Simulation summary

With LDA, we obtain for Cs₃ZnBr₅ [I4/mcm] (-4.5% biaxial strain parallel to (001)) (remark: doubtful) a hole mass (harmonic mean over directions) of 2.250 m_e.
With r2SCAN, we obtain for TiBiRu₂O₆ [R3] a density of states at the Fermi level of 1.114 states/eV per atom.
Calculations on B1 lead telluride with PBE0 yield a calculated band gap of 1.6 eV. In the lab, PbTe (Fm-3m) shows a band gap of 0.26 eV.
With PBEsol, we obtain for ordered W₀.₅Mo₀.₅N [P3̄m1] (fixed TaMoN₂ cell) a density of states within about 0.2 eV of the Fermi level of 0.451 states/eV per atom.
With PBE, we obtain for LaIrGe3 [I4mm] (at 4 GPa) a lowest optical phonon at the zone centre (negative if imaginary) of 93.33 cm⁻¹.
Calculations on SnCO₄ [P4/nbm] with LDA (remark: doubtful) yield a density of states within about 0.4 eV of the Fermi level of 0.169 states/eV per atom.
Calculations on ordered Zr₀.₅Ti₀.₅Si [Pmn2₁] (+1% biaxial strain parallel to (010)) with r2SCAN yield a density of states within about 0.2 eV of the Fermi level of 0.277 states/eV per atom.
Calculations on MgCo₂ [P6₃/mmc] (ISPIN = 1) with PBE yield a density of states within about 0.4 eV of the Fermi level of 1.329 states/eV per atom.
With LDA+U, we obtain for an atomically thin sheet of CaH₂O₂ (fixed CdH₂O₂ cell) an electron effective mass of 0.72 electron masses.
With PBE, we obtain for PtCo2Al6 [P4/mmm] (at 6 GPa) a change in volume of -4.363 %.
With HSE06, we obtain for Au₆CdZrSe₆ [R3] (+1.5% biaxial strain parallel to (0001)) a calculated smallest direct gap of 1.385 eV.
With revPBE, we obtain for NiS [Fm-3m] (+0.5% biaxial strain in the (001) plane) a volume of 14 Å³ per atom. Measurements on unstrained NiS (R3m) find a volume of 14.02 Å³/atom (diffraction).
With PBE, we obtain for Al₆As₅Sb [P3m1] (under biaxial strain of +1% in the (0001) plane, other dimensions fixed) an electron effective mass of 0.09 electron masses.
With PBEsol, we obtain for Ca2CuO3 [Immm] a volume of 12 Å³ per atom. As measured, Ca2CuO3 (Immm) has a volume of 12.56 Å³/atom (diffraction).
With PBEsol, we obtain for Pt3Ge2 [Cmcm] (+1.2% uniaxial strain along [010]) a volume of 16 Å³ per atom. In the lab, unstrained Pt3Ge2 (Pnma) shows a volume of 15.83 Å³/atom (diffraction).
Calculations on YAl₃O₆ [R3] with r²SCAN+D3(BJ) yield an electron effective mass of 0.48 electron masses.